Crystal, Symmetry, Method, Maximum aqueous decomposition free energy per nickel atom between −0.2 and 0.2 V at pH 14 [eV]
Ni4Sb3Te2, P-6m2, "derived from a Pourbaix diagram (r²SCAN, with tabulated energies of ions and oxides)", 0.12